Relaxed structures from a DFT study of W on Al's site in MgAl2O4 (Fd-3m)

They can include metastable forms and reference structures, such as a clean host or a free molecule. Learned potentials proposed many of the starting structures, and made any amorphous part.

A periodic cell (Al51Mg26O104W, charge +3), relaxed in r2SCAN:
182
Lattice="12.1271 4.0424 0 4.0424 0 12.1271 0 -12.1271 4.0424" pbc="T T T"
Mg 9.111 1 1.001
O 1.905 -2.141 1.907
O 9.998 -2.126 1.913
O 4.134 0.091 1.915
O 12.234 0.109 1.918
Al 2.021 -4.042 2.023
Al 8.086 -2.017 2.018
Al 6.07 -0.025 2.017
Al 12.124 2.022 2.021
O 3.931 -4.152 2.133
O 6.173 -1.916 2.126
O 7.97 -0.098 2.128
O 10.21 2.133 2.129
Mg 7.084 -5.043 3.017
Mg 3.031 -1.058 3.03
Mg 11.116 -1.01 3.042
O 6.174 -8.212 3.935
O 3.922 -5.953 3.935
O 12.018 -5.947 3.939
O 2.132 -4.158 3.948
O 10.204 -4.153 3.932
O 7.973 -1.912 3.928
O 6.175 -0.112 3.919
O 12.013 2.128 3.929
Al 8.092 -8.089 4.036
Al 2.017 -6.055 4.024
Al 10.098 -6.065 4.036
Al 4.045 -4.038 4.035
Al 12.094 -4.042 4.017
Al 6.07 -2.031 4.037
Al 8.094 -0.011 4.042
Al 10.108 2.011 4.039
O 4.135 -10.214 4.139
O 1.912 -7.992 4.135
O 1.913 0.09 4.134
O 9.994 -7.97 4.152
O 8.177 -6.174 4.156
O 5.959 -3.947 4.16
O 4.162 -2.137 4.158
O 12.243 -2.141 4.158
O 9.995 0.108 4.157
O 8.194 1.909 4.166
Mg 1.005 -11.122 5.046
Mg 5.124 -7.007 4.976
Mg 13.127 1.014 5.045
Mg 9.085 -3.03 5.052
Mg 5.121 0.933 5.118
O 9.99 -6.176 5.948
Al 4.041 -10.21 5.966
O 5.905 -10.207 5.968
Al 1.921 -8.087 5.963
O 8.191 -7.963 5.951
O 1.922 -6.221 5.966
O 4.168 -3.934 5.956
O 12.22 -3.948 5.954
O 5.957 -2.121 5.955
O 8.183 0.117 5.955
O 10.003 1.913 5.954
Al 10.111 -8.087 6.055
Al 8.103 -6.059 6.053
Al 6.072 -4.017 6.059
Al 4.043 -2.021 6.064
Al 12.101 -2.013 6.058
Al 10.106 0 6.064
Al 8.111 2.013 6.069
Al 14.141 4.017 6.069
O 2.171 -9.956 6.213
O 3.965 -8.16 6.171
O 12.023 -8.188 6.179
O 6.162 -5.962 6.223
O 7.97 -4.157 6.185
O 2.129 -1.921 6.173
O 10.21 -1.913 6.173
O 3.918 -0.109 6.171
O 12.029 -0.117 6.172
Mg 7.152 -9.165 7.007
Mg 2.964 -4.975 7.009
Mg 11.079 -5.053 7.071
Mg 7.086 -1.014 7.082
O 3.964 -10 8.005
O 2.128 -8.162 8.006
O 10.21 -8.202 7.969
O 7.993 -5.953 7.992
O 6.173 -4.133 7.994
O 3.923 -1.906 7.97
O 12.018 -1.908 7.961
O 10.217 -0.108 7.97
Al 1.921 -10.208 8.082
W 4.043 -8.084 8.084
Al 12.099 -8.114 8.084
Al 6.165 -5.962 8.089
Al 8.113 -4.013 8.086
Al 10.103 -2.011 8.088
Al 4.04 -0.004 8.092
Al 12.119 0.011 8.085
Al 14.142 2.032 8.09
O 5.958 -8.007 8.163
O 4.121 -6.169 8.165
O 12.22 -6.174 8.177
O 10.002 -3.925 8.201
O 8.199 -2.127 8.199
O 5.953 0.116 8.18
O 14.038 0.112 8.208
O 12.24 1.912 8.199
Mg 9.132 -7.074 9.099
Mg 5.055 -2.985 9.098
Mg 9.096 1.011 9.085
Mg 13.06 -2.962 9.162
O 14.05 -6.165 9.947
O 4.122 -8.008 9.999
O 12.242 -7.97 9.985
O 5.915 -6.214 9.957
O 8.189 -3.938 9.991
O 10.003 -2.133 9.998
O 4.154 0.11 9.994
O 12.243 0.097 9.999
O 14.04 1.917 10.001
Al 12.11 -6.068 10.116
Al 10.101 -4.04 10.114
Al 8.088 -2.021 10.107
Al 6.064 0 10.104
Al 14.143 0.025 10.11
Al 12.127 2.017 10.108
O 6.163 -9.949 10.204
O 7.992 -8.179 10.216
Al 6.163 -8.083 10.207
Al 4.045 -5.961 10.204
O 10.222 -5.951 10.221
O 12.021 -4.164 10.218
O 3.952 -4.133 10.213
O 6.18 -1.901 10.221
O 14.307 -1.92 10.202
O 7.978 -0.108 10.21
O 10.215 2.125 10.214
Mg 11.127 -9.097 11.117
Mg 7.08 -5.047 11.125
Mg 11.102 -0.999 11.126
Mg 15.159 3.04 11.12
Mg 2.963 -9.161 11.193
O 7.97 -9.986 12.012
O 6.174 -8.178 12.035
O 14.254 -8.18 12.009
O 3.951 -5.955 12.031
O 12.035 -5.953 12.013
O 10.219 -4.157 12.018
O 7.977 -1.918 12.015
O 6.181 -0.103 12.023
O 14.272 -0.118 12.007
O 12.011 2.123 12.031
Al 6.068 -10.114 12.146
Al 10.114 -6.062 12.134
Al 12.12 -4.038 12.133
Al 6.064 -2.021 12.128
Al 14.143 -2.014 12.149
Al 8.085 -0.028 12.099
Al 10.113 2.013 12.105
O 4.163 -10.216 12.235
Al 8.118 -8.085 12.152
O 10.008 -7.974 12.237
O 8.194 -6.179 12.231
Al 4.043 -4.014 12.155
O 5.946 -3.939 12.233
O 14.039 -3.915 12.235
O 4.151 -2.124 12.24
O 12.244 -2.123 12.223
O 9.983 0.118 12.247
Mg 9.096 -3.04 13.135
Mg 5.052 -7.071 13.174
Mg 13.128 -7.084 13.152
O 5.949 -10.218 14.035
O 8.204 -7.971 14.041
O 9.999 -6.175 14.044
O 12.239 -3.923 14.03
Al 10.117 -8.087 14.145
Al 8.09 -6.057 14.142
Al 4.037 -10.113 14.155
Al 14.138 -4.04 14.152
O 3.924 -8.198 14.256
O 12.016 -8.204 14.266
O 6.178 -5.951 14.263
O 14.256 -5.952 14.253
Mg 7.076 -9.098 15.123

A periodic cell (Al51Mg26O104W, charge +1, atomic moments summing to 1.9 μB), relaxed in r2SCAN with forces of up to 0.11 eV/Å left:
182
Lattice="12.1271 4.0424 0 4.0424 0 12.1271 0 -12.1271 4.0424" pbc="T T T"
Mg 9.093 1.007 1.009
O 1.907 -2.131 1.915
O 9.997 -2.128 1.912
O 4.144 0.069 1.883
O 12.234 0.117 1.923
Al 2.021 -4.037 2.028
Al 8.087 -2.02 2.019
Al 6.065 -0.015 2.016
Al 12.121 2.024 2.028
O 3.934 -4.15 2.136
O 6.177 -1.916 2.129
O 7.972 -0.107 2.132
O 10.204 2.129 2.132
Mg 7.08 -5.045 3.028
Mg 3.031 -1.028 3.033
Mg 11.113 -1.007 3.036
O 6.172 -8.205 3.937
O 3.93 -5.952 3.936
O 12.008 -5.952 3.923
O 2.133 -4.155 3.943
O 10.207 -4.152 3.923
O 7.974 -1.912 3.931
O 6.171 -0.114 3.927
O 12.001 2.122 3.936
Al 8.085 -8.088 4.041
Al 2.021 -6.061 4.036
Al 10.097 -6.065 4.035
Al 4.045 -4.039 4.044
Al 12.105 -4.039 4.019
Al 6.066 -2.025 4.04
Al 8.082 -0.007 4.044
Al 10.097 2.013 4.042
O 4.145 -10.241 4.13
O 1.897 -7.982 4.128
O 1.879 0.07 4.146
O 9.992 -7.975 4.151
O 8.186 -6.175 4.153
O 5.957 -3.936 4.156
O 4.155 -2.132 4.155
O 12.241 -2.129 4.153
O 9.989 0.106 4.156
O 8.187 1.907 4.16
Mg 0.982 -11.143 5.026
Mg 5.081 -7.047 5.023
Mg 9.098 -3.027 5.048
Mg 13.134 1.014 5.05
Mg 5.065 0.984 5.066
O 9.992 -6.176 5.947
O 12.214 -3.939 5.937
Al 4.013 -10.192 6.004
O 5.927 -10.222 5.96
Al 1.952 -8.117 5.993
O 8.188 -7.97 5.953
O 1.926 -6.212 5.965
O 4.16 -3.931 5.956
O 5.955 -2.125 5.952
O 8.186 0.113 5.956
O 9.994 1.909 5.956
O 2.1 -10.006 6.144
O 3.924 -8.253 6.086
Al 10.1 -8.088 6.061
Al 8.091 -6.057 6.06
Al 6.073 -4.027 6.062
Al 4.042 -2.021 6.064
Al 12.121 -2.018 6.06
Al 10.106 0 6.064
Al 8.091 2.018 6.067
Al 14.139 4.027 6.066
O 12.005 -8.198 6.179
O 6.17 -5.947 6.199
O 7.982 -4.149 6.168
O 2.129 -1.918 6.175
O 10.218 -1.909 6.171
O 3.924 -0.112 6.172
O 12.026 -0.113 6.171
Mg 7.103 -9.124 7.049
Mg 11.104 -5.06 7.07
Mg 3.02 -5.027 7.063
Mg 7.078 -1.014 7.077
O 3.869 -10.144 7.914
O 2.042 -8.253 7.965
O 10.199 -8.204 7.976
O 8.002 -5.93 7.98
O 6.205 -4.112 7.982
O 3.929 -1.91 7.973
O 12.024 -1.907 7.967
O 10.222 -0.106 7.971
Al 1.959 -10.192 8.056
W 4.041 -8.087 8.084
Al 12.097 -8.109 8.093
Al 6.127 -5.978 8.114
Al 8.114 -4.018 8.077
Al 10.115 -2.013 8.085
Al 4.039 -0.004 8.084
Al 12.129 0.007 8.083
Al 14.146 2.025 8.087
O 6.041 -7.917 8.205
O 12.21 -6.198 8.189
O 10.012 -3.924 8.194
O 8.21 -2.122 8.191
O 5.951 0.112 8.184
O 14.041 0.113 8.2
O 12.238 1.912 8.196
O 4.216 -6.028 8.257
Mg 9.107 -7.067 9.1
Mg 5.054 -3.014 9.095
Mg 13.108 -3.003 9.121
Mg 9.098 1.008 9.091
O 12.23 -7.978 10.002
O 5.984 -6.165 10.026
O 14.041 -6.18 9.971
O 8.205 -3.928 9.991
O 10.008 -2.129 9.995
O 4.15 0.107 9.992
O 12.241 0.107 9.995
O 14.035 1.917 9.998
O 4.161 -7.917 10.083
Al 12.12 -6.07 10.109
Al 10.111 -4.039 10.108
Al 8.091 -2.023 10.1
Al 6.063 -0.005 10.1
Al 14.147 0.015 10.111
Al 12.125 2.02 10.107
O 6.159 -9.959 10.205
O 7.997 -8.188 10.233
Al 6.132 -8.054 10.177
Al 4.071 -5.977 10.167
O 10.219 -5.95 10.222
O 12.023 -4.158 10.216
O 3.941 -4.111 10.244
O 6.178 -1.911 10.213
O 14.285 -1.904 10.21
O 7.978 -0.116 10.204
O 10.215 2.128 10.215
Mg 3.004 -9.123 11.146
Mg 11.113 -9.101 11.121
Mg 7.102 -5.026 11.144
Mg 11.119 -1.007 11.117
Mg 15.156 3.032 11.116
O 7.97 -9.998 12.016
O 6.187 -8.188 12.042
O 14.255 -8.191 12.014
O 12.025 -5.952 12.017
O 3.94 -5.928 12.04
O 10.219 -4.152 12.019
O 7.978 -1.923 12.007
O 6.175 -0.116 12.009
O 14.255 -0.106 12.019
O 12.012 2.128 12.023
Al 6.063 -10.109 12.134
Al 8.106 -8.087 12.15
Al 10.113 -6.062 12.135
Al 12.126 -4.039 12.128
Al 6.064 -2.021 12.128
Al 14.149 -2.012 12.135
Al 8.09 -0.026 12.102
Al 10.106 2.012 12.12
O 4.154 -10.217 12.234
O 10.004 -7.976 12.246
O 8.203 -6.174 12.246
Al 4.037 -4.016 12.153
O 5.952 -3.926 12.246
O 14.04 -3.923 12.232
O 4.15 -2.119 12.248
O 12.242 -2.128 12.231
O 10 0.107 12.236
Mg 13.131 -7.082 13.141
Mg 9.098 -3.033 13.139
Mg 5.053 -7.065 13.151
O 5.949 -10.221 14.036
O 8.201 -7.975 14.048
O 10.001 -6.174 14.047
O 12.238 -3.929 14.032
Al 4.036 -10.11 14.145
Al 14.142 -4.041 14.142
O 3.925 -8.195 14.248
Al 10.112 -8.086 14.154
Al 8.09 -6.059 14.152
O 14.252 -5.953 14.249
O 12.016 -8.198 14.264
O 6.178 -5.948 14.261
Mg 7.074 -9.104 15.146

A periodic cell (Al51Mg26O104W, charge -1, atomic moments summing to 1.8 μB), relaxed in r2SCAN:
182
Lattice="12.1271 4.0424 0 4.0424 0 12.1271 0 -12.1271 4.0424" pbc="T T T"
Mg 9.071 1.015 1.021
O 4.15 0.041 1.84
O 1.91 -2.115 1.926
O 9.984 -2.129 1.913
O 12.233 0.136 1.935
Al 2.026 -4.027 2.036
Al 8.08 -2.019 2.025
Al 6.053 -0.005 2.015
Al 12.117 2.03 2.041
O 3.942 -4.147 2.144
O 6.175 -1.912 2.139
O 7.963 -0.11 2.139
O 10.193 2.123 2.138
Mg 7.081 -5.042 3.044
Mg 3.035 -0.991 3.042
Mg 11.1 -0.996 3.023
O 6.171 -8.2 3.948
O 3.935 -5.955 3.947
O 11.986 -5.961 3.897
O 2.133 -4.15 3.937
O 10.194 -4.154 3.903
O 7.964 -1.905 3.937
O 6.151 -0.097 3.938
O 11.982 2.112 3.947
Al 2.012 -6.068 4.033
Al 10.092 -6.07 4.028
Al 12.097 -4.036 4.004
Al 6.053 -2.01 4.05
Al 10.075 2.011 4.045
O 4.154 -10.283 4.084
Al 8.077 -8.091 4.05
O 1.86 -7.974 4.092
Al 4.043 -4.045 4.06
O 12.221 -2.116 4.129
Al 8.06 0.005 4.053
O 9.987 -7.985 4.151
O 8.19 -6.18 4.152
O 5.953 -3.926 4.158
O 4.146 -2.132 4.157
O 1.835 0.045 4.155
O 9.974 0.107 4.153
O 8.17 1.911 4.163
Mg 0.935 -11.186 4.983
Mg 9.109 -3.018 5.038
Mg 5.02 1.098 5.03
Mg 5.038 -7.089 5.094
Mg 13.14 1.012 5.053
O 5.931 -10.235 5.939
O 1.898 -6.197 5.931
O 9.995 -6.181 5.941
O 12.183 -3.931 5.893
Al 3.961 -10.191 5.979
O 3.832 -8.338 5.957
Al 1.961 -8.148 5.997
O 8.177 -7.98 5.958
O 4.154 -3.941 5.968
O 5.951 -2.127 5.953
Al 12.129 -2.024 6.045
O 8.193 0.108 5.962
O 9.99 1.902 5.959
O 2.025 -10.072 6.07
Al 10.082 -8.093 6.069
Al 8.088 -6.056 6.066
O 7.995 -4.14 6.147
Al 6.074 -4.036 6.069
Al 4.043 -2.02 6.063
Al 10.107 0 6.063
Al 14.135 4.036 6.058
O 11.98 -8.21 6.183
O 6.186 -5.939 6.193
O 2.133 -1.915 6.174
O 10.223 -1.902 6.168
O 3.93 -0.099 6.159
O 12.021 -0.109 6.166
Mg 7.028 -9.087 7.093
Mg 3.064 -5.132 7.096
Mg 11.125 -5.061 7.06
Mg 7.071 -1.011 7.074
O 3.777 -10.249 7.817
O 1.92 -8.331 7.872
Al 1.936 -10.189 8.007
O 10.177 -8.213 7.984
O 8.042 -5.895 7.969
O 6.244 -4.09 7.971
O 3.938 -1.909 7.97
O 12.042 -1.912 7.966
O 10.238 -0.108 7.974
W 4.046 -8.098 8.089
Al 12.077 -8.118 8.107
Al 8.132 -4.011 8.062
Al 10.136 -2.012 8.082
Al 4.041 0.003 8.067
Al 12.151 -0.005 8.075
Al 14.158 2.012 8.078
O 12.168 -6.232 8.199
Al 6.144 -5.983 8.16
O 10.033 -3.915 8.184
O 8.228 -2.113 8.179
O 5.951 0.108 8.191
O 14.06 0.099 8.19
O 12.247 1.905 8.19
O 6.17 -7.838 8.301
O 4.3 -5.939 8.345
Mg 9.084 -7.066 9.108
Mg 5.05 -3.05 9.085
Mg 13.182 -3.042 9.077
Mg 9.113 0.995 9.104
O 12.214 -7.988 10.022
O 14.022 -6.19 9.975
O 8.23 -3.917 9.986
O 10.019 -2.124 9.988
O 4.142 0.104 9.984
O 12.249 0.109 9.988
O 14.036 1.913 9.988
Al 8.084 -10.104 10.127
O 6.056 -6.095 10.095
Al 12.121 -6.072 10.103
Al 10.128 -4.035 10.1
Al 8.094 -2.03 10.086
Al 6.058 -0.016 10.091
Al 14.158 0.005 10.112
Al 12.132 2.019 10.102
O 6.191 -9.976 10.244
Al 6.125 -8.024 10.174
O 4.256 -7.831 10.219
Al 4.121 -5.981 10.188
O 10.215 -5.947 10.228
O 12.033 -4.148 10.211
O 6.174 -1.927 10.201
O 14.281 -1.894 10.228
O 7.978 -0.136 10.192
O 10.228 2.128 10.213
O 8.029 -8.196 10.279
O 3.934 -4.086 10.283
Mg 3.047 -9.083 11.072
Mg 11.102 -9.11 11.132
Mg 11.14 -1.016 11.106
Mg 15.151 3.025 11.108
Mg 7.148 -4.985 11.184
O 7.993 -10.011 12.044
O 14.257 -8.2 12.011
O 12.021 -5.947 12.018
O 10.224 -4.142 12.019
O 7.981 -1.94 11.993
O 6.171 -0.136 11.989
O 14.236 -0.092 12.032
O 12.014 2.127 12.014
Al 6.074 -10.103 12.138
O 6.227 -8.195 12.08
Al 10.118 -6.058 12.142
O 3.93 -5.886 12.085
Al 12.134 -4.037 12.119
Al 6.064 -2.022 12.127
Al 14.153 -2.008 12.131
Al 8.099 -0.041 12.086
Al 10.101 2.007 12.122
O 4.15 -10.214 12.223
Al 8.115 -8.091 12.168
Al 4.028 -4.003 12.166
O 14.041 -3.928 12.221
O 12.241 -2.128 12.239
O 10.018 0.092 12.22
O 10.018 -7.972 12.268
O 8.224 -6.166 12.273
O 5.956 -3.908 12.265
O 4.147 -2.104 12.26
Mg 5.058 -7.065 13.134
Mg 13.131 -7.084 13.126
Mg 9.103 -3.026 13.147
O 5.944 -10.23 14.04
O 12.232 -3.93 14.031
Al 4.029 -10.108 14.127
O 8.213 -7.975 14.07
O 10.013 -6.168 14.059
Al 14.139 -4.046 14.126
O 3.914 -8.194 14.228
Al 10.116 -8.081 14.171
Al 8.097 -6.062 14.17
O 14.241 -5.958 14.239
O 12.022 -8.197 14.266
O 6.181 -5.94 14.258
Mg 7.068 -9.105 15.162

A periodic cell (Al51Mg26O104W, charge -2, atomic moments summing to 0.9 μB), relaxed in r2SCAN with forces of up to 0.37 eV/Å left:
182
Lattice="12.1271 4.0424 0 4.0424 0 12.1271 0 -12.1271 4.0424" pbc="T T T"
Mg 9.058 1.013 1.021
O 4.167 0 1.79
O 1.911 -2.105 1.936
O 9.994 -2.14 1.909
O 12.233 0.141 1.94
Al 2.024 -4.021 2.044
Al 8.09 -2.026 2.021
Al 6.057 -0.018 1.996
Al 12.111 2.03 2.044
O 3.941 -4.142 2.148
O 6.186 -1.923 2.134
O 7.969 -0.126 2.134
O 10.183 2.116 2.135
Mg 7.086 -5.034 3.05
Mg 11.102 -1 3.02
Mg 3.044 -0.938 3.051
O 6.172 -8.207 3.947
O 11.976 -5.968 3.889
O 2.135 -4.152 3.943
O 10.193 -4.156 3.898
O 7.967 -1.907 3.936
O 6.146 -0.094 3.935
O 11.957 2.098 3.945
Al 2.018 -6.074 4.039
Al 10.084 -6.072 4.026
O 3.94 -5.955 3.957
Al 12.099 -4.041 4
Al 6.051 -1.997 4.048
Al 10.053 2.005 4.039
O 4.16 -10.298 4.063
Al 8.068 -8.098 4.065
O 1.859 -7.973 4.084
Al 4.045 -4.038 4.061
O 4.143 -2.125 4.149
O 12.227 -2.113 4.132
Al 8.045 0.012 4.053
O 9.969 0.099 4.149
O 9.976 -7.991 4.157
O 8.184 -6.184 4.154
O 5.952 -3.919 4.155
O 1.779 0.005 4.162
O 8.16 1.913 4.168
Mg 0.916 -11.207 4.97
Mg 9.112 -3.018 5.035
Mg 13.136 1.02 5.046
Mg 5.035 -7.113 5.123
O 5.948 -10.28 5.881
O 1.917 -6.21 5.944
O 9.983 -6.189 5.939
O 12.181 -3.935 5.887
O 5.951 -2.121 5.949
Al 3.975 -10.2 5.971
O 1.992 -10.083 6.025
O 3.82 -8.355 5.97
Al 1.969 -8.185 5.995
O 8.148 -7.994 5.975
O 4.154 -3.93 5.965
Al 12.144 -2.036 6.048
O 8.203 0.097 5.966
O 9.992 1.888 5.96
Al 10.055 -8.104 6.076
Al 8.075 -6.066 6.071
O 7.991 -4.134 6.137
Al 6.074 -4.031 6.064
Al 4.044 -2 6.054
Al 10.11 -0.01 6.058
Al 8.095 2.019 6.102
Al 14.118 4.029 6.053
O 11.958 -8.22 6.181
O 6.181 -5.933 6.195
O 2.131 -1.922 6.176
O 10.234 -1.91 6.167
O 3.928 -0.091 6.151
O 12.03 -0.119 6.164
Mg 6.89 -9.098 7.146
Mg 3.074 -5.116 7.096
Mg 11.124 -5.071 7.05
Mg 7.066 -1.005 7.069
O 3.696 -10.427 7.739
O 1.946 -8.358 7.849
Al 1.922 -10.207 8
O 10.157 -8.22 7.985
O 8.047 -5.873 7.96
O 6.235 -4.081 7.962
O 3.939 -1.904 7.964
O 12.059 -1.925 7.967
O 10.249 -0.12 7.972
Al 12.049 -8.13 8.113
Al 8.13 -4.01 8.052
Al 10.146 -2.022 8.077
Al 4.039 0.016 8.052
Al 12.16 -0.014 8.073
Al 14.16 2.014 8.074
W 4.132 -8.273 8.171
O 12.146 -6.245 8.194
Al 6.129 -5.976 8.173
O 10.034 -3.916 8.173
O 8.228 -2.115 8.171
O 5.951 0.1 8.199
O 14.066 0.1 8.187
O 12.247 1.9 8.188
O 4.279 -6.006 8.32
O 6.258 -7.779 8.4
Mg 5.005 -10.92 9.061
Mg 9.056 -7.068 9.101
Mg 13.232 -3.077 9.066
Mg 5.049 -3.045 9.082
Mg 9.13 0.975 9.118
O 12.177 -8.006 10.027
O 13.968 -6.226 9.979
O 8.235 -3.912 9.976
O 10.019 -2.128 9.976
O 4.134 0.099 9.982
O 12.254 0.107 9.98
O 14.039 1.913 9.983
Al 12.103 -6.089 10.1
O 6.063 -6.013 10.105
Al 10.131 -4.037 10.091
Al 8.091 -2.036 10.078
Al 6.051 -0.025 10.088
Al 14.159 0.002 10.113
Al 12.138 2.02 10.099
Al 6.173 -7.992 10.226
Al 4.132 -5.98 10.169
O 10.201 -5.946 10.227
O 12.03 -4.154 10.197
O 6.171 -1.934 10.2
O 14.286 -1.893 10.228
O 7.974 -0.15 10.182
O 10.239 2.13 10.205
O 6.242 -9.983 10.296
O 8.07 -8.192 10.327
O 4.353 -7.776 10.312
O 3.928 -4.079 10.272
Mg 3.104 -9.1 10.943
Mg 11.083 -9.119 11.143
Mg 11.161 -1.039 11.088
Mg 15.141 3.026 11.109
Mg 7.167 -4.959 11.204
O 14.252 -8.207 12.01
O 12.009 -5.946 12.017
O 10.226 -4.136 12.013
O 7.978 -1.958 11.978
O 6.168 -0.147 11.979
O 14.232 -0.087 12.031
O 12.022 2.125 12
O 8.025 -10.02 12.077
O 6.272 -8.192 12.127
Al 10.119 -6.051 12.148
O 3.929 -5.863 12.095
Al 12.153 -4.045 12.103
Al 6.065 -2.022 12.134
Al 14.166 -2.02 12.122
Al 8.108 -0.054 12.07
Al 10.109 1.987 12.105
O 4.154 -10.209 12.22
Al 6.09 -10.104 12.152
Al 8.14 -8.101 12.199
Al 4.026 -4 12.165
O 14.063 -3.947 12.194
O 12.253 -2.14 12.233
O 10.029 0.065 12.179
O 10.032 -7.965 12.289
O 8.233 -6.158 12.288
O 5.956 -3.899 12.277
O 4.143 -2.102 12.26
Mg 5.054 -7.064 13.116
Mg 13.131 -7.079 13.113
Mg 9.104 -3.022 13.148
O 5.943 -10.238 14.049
O 12.242 -3.938 14.021
Al 4.025 -10.111 14.114
O 8.229 -7.968 14.093
O 10.018 -6.158 14.068
Al 14.147 -4.056 14.105
O 3.917 -8.197 14.226
Al 10.127 -8.072 14.184
Al 8.101 -6.058 14.182
O 14.237 -5.963 14.236
O 12.03 -8.192 14.269
O 6.181 -5.939 14.261
Mg 7.069 -9.109 15.166

A periodic cell (Al51Mg26O104W, atomic moments summing to 2.8 μB), relaxed in r2SCAN with forces of up to 0.18 eV/Å left:
182
Lattice="12.1271 4.0424 0 4.0424 0 12.1271 0 -12.1271 4.0424" pbc="T T T"
Mg 9.086 1.009 1.013
O 1.909 -2.125 1.918
O 9.991 -2.129 1.913
O 4.15 0.067 1.872
O 12.235 0.122 1.926
Al 2.024 -4.034 2.032
Al 8.083 -2.018 2.021
Al 6.061 -0.005 2.018
Al 12.121 2.024 2.03
O 3.938 -4.147 2.138
O 6.176 -1.912 2.134
O 7.97 -0.107 2.135
O 10.203 2.125 2.134
Mg 7.08 -5.045 3.035
Mg 3.032 -1.011 3.035
Mg 11.108 -1.003 3.029
O 6.174 -8.201 3.939
O 3.931 -5.952 3.938
O 11.997 -5.958 3.911
O 2.133 -4.152 3.94
O 10.198 -4.154 3.914
O 7.972 -1.91 3.934
O 6.167 -0.11 3.932
O 11.998 2.119 3.938
Al 8.083 -8.09 4.045
Al 2.015 -6.064 4.036
Al 10.094 -6.068 4.033
Al 4.044 -4.041 4.048
Al 12.099 -4.038 4.011
Al 6.062 -2.021 4.044
Al 8.077 -0.001 4.047
Al 10.091 2.014 4.043
O 4.15 -10.256 4.109
O 1.871 -7.978 4.107
O 12.23 -2.122 4.142
O 9.992 -7.981 4.15
O 8.187 -6.178 4.152
O 5.955 -3.932 4.156
O 4.152 -2.131 4.155
O 1.869 0.067 4.152
O 9.986 0.107 4.154
O 8.184 1.909 4.16
Mg 0.962 -11.163 5.008
Mg 9.101 -3.025 5.046
Mg 5.058 -7.071 5.051
Mg 5.056 1.01 5.06
Mg 13.136 1.012 5.05
O 1.91 -6.201 5.949
O 9.994 -6.178 5.945
O 12.194 -3.935 5.91
Al 3.992 -10.172 5.997
O 5.928 -10.219 5.953
O 3.852 -8.277 5.998
Al 1.955 -8.136 5.996
O 8.187 -7.975 5.954
O 4.156 -3.932 5.958
O 5.954 -2.126 5.953
O 8.19 0.11 5.957
O 9.994 1.906 5.957
O 2.072 -10.055 6.115
Al 10.094 -8.091 6.064
Al 8.09 -6.06 6.062
Al 6.071 -4.036 6.065
Al 4.043 -2.021 6.064
Al 12.124 -2.021 6.054
Al 10.106 0 6.064
Al 8.088 2.022 6.074
Al 14.141 4.035 6.062
O 11.995 -8.207 6.178
O 6.176 -5.952 6.198
O 7.983 -4.147 6.161
O 2.13 -1.916 6.174
O 10.217 -1.906 6.17
O 3.928 -0.11 6.17
O 12.022 -0.11 6.17
Mg 7.073 -9.101 7.073
Mg 3.028 -5.054 7.068
Mg 11.114 -5.059 7.066
Mg 7.076 -1.012 7.076
O 3.85 -10.173 7.893
O 1.956 -8.277 7.893
Al 1.953 -10.172 8.036
O 10.193 -8.207 7.979
O 8.02 -5.916 7.974
O 6.216 -4.109 7.975
O 3.932 -1.912 7.972
O 12.027 -1.909 7.968
O 10.226 -0.107 7.973
W 4.04 -8.087 8.083
Al 12.095 -8.109 8.096
Al 6.132 -5.997 8.134
Al 8.117 -4.018 8.074
Al 10.12 -2.014 8.084
Al 4.04 -0.001 8.08
Al 12.135 0.001 8.081
Al 14.149 2.021 8.083
O 12.192 -6.212 8.195
O 10.018 -3.921 8.191
O 8.214 -2.119 8.189
O 5.951 0.109 8.188
O 14.045 0.11 8.195
O 12.24 1.91 8.194
O 6.127 -7.892 8.277
O 4.236 -5.998 8.277
Mg 9.097 -7.069 9.103
Mg 5.053 -3.03 9.092
Mg 13.138 -3.026 9.097
Mg 9.104 1.003 9.098
O 12.228 -7.98 10.009
O 14.035 -6.176 9.972
O 8.216 -3.92 9.991
O 10.009 -2.125 9.993
O 4.146 0.104 9.99
O 12.242 0.107 9.992
O 14.036 1.913 9.993
O 6.012 -6.115 10.054
Al 12.122 -6.068 10.107
Al 10.117 -4.037 10.105
Al 8.091 -2.023 10.097
Al 6.061 -0.008 10.096
Al 14.151 0.006 10.11
Al 12.128 2.018 10.106
O 6.174 -9.969 10.222
Al 6.129 -8.034 10.174
O 4.233 -7.892 10.171
Al 4.092 -5.997 10.173
O 10.217 -5.949 10.224
O 12.024 -4.152 10.215
O 6.176 -1.917 10.209
O 14.285 -1.909 10.217
O 7.977 -0.122 10.201
O 10.221 2.128 10.214
O 8.017 -8.192 10.26
O 3.936 -4.108 10.255
Mg 3.027 -9.099 11.118
Mg 11.11 -9.102 11.123
Mg 11.126 -1.009 11.114
Mg 15.153 3.028 11.112
Mg 7.123 -5.007 11.162
O 7.981 -10.006 12.028
O 14.256 -8.195 12.013
O 12.024 -5.95 12.018
O 10.22 -4.147 12.019
O 7.979 -1.927 12.006
O 6.172 -0.125 12
O 14.248 -0.103 12.022
O 12.015 2.127 12.019
Al 6.068 -10.105 12.134
O 6.212 -8.191 12.064
Al 10.117 -6.06 12.137
O 3.934 -5.914 12.061
Al 12.128 -4.037 12.124
Al 6.064 -2.021 12.128
Al 14.149 -2.013 12.133
Al 8.091 -0.027 12.1
Al 10.105 2.013 12.122
O 4.153 -10.217 12.231
Al 8.112 -8.089 12.159
Al 4.036 -4.015 12.154
O 14.038 -3.927 12.231
O 4.148 -2.115 12.249
O 12.239 -2.127 12.235
O 10.006 0.104 12.232
O 10.013 -7.974 12.256
O 8.214 -6.169 12.259
O 5.955 -3.917 12.255
Mg 5.057 -7.068 13.144
Mg 13.132 -7.082 13.134
Mg 9.101 -3.028 13.143
O 5.947 -10.224 14.038
O 12.233 -3.929 14.032
Al 4.033 -10.11 14.137
O 8.209 -7.974 14.059
O 10.007 -6.171 14.051
Al 14.139 -4.044 14.136
O 3.918 -8.196 14.238
Al 10.115 -8.083 14.16
Al 8.094 -6.059 14.16
O 14.247 -5.956 14.246
O 12.021 -8.198 14.264
O 6.179 -5.945 14.26
Mg 7.069 -9.101 15.153
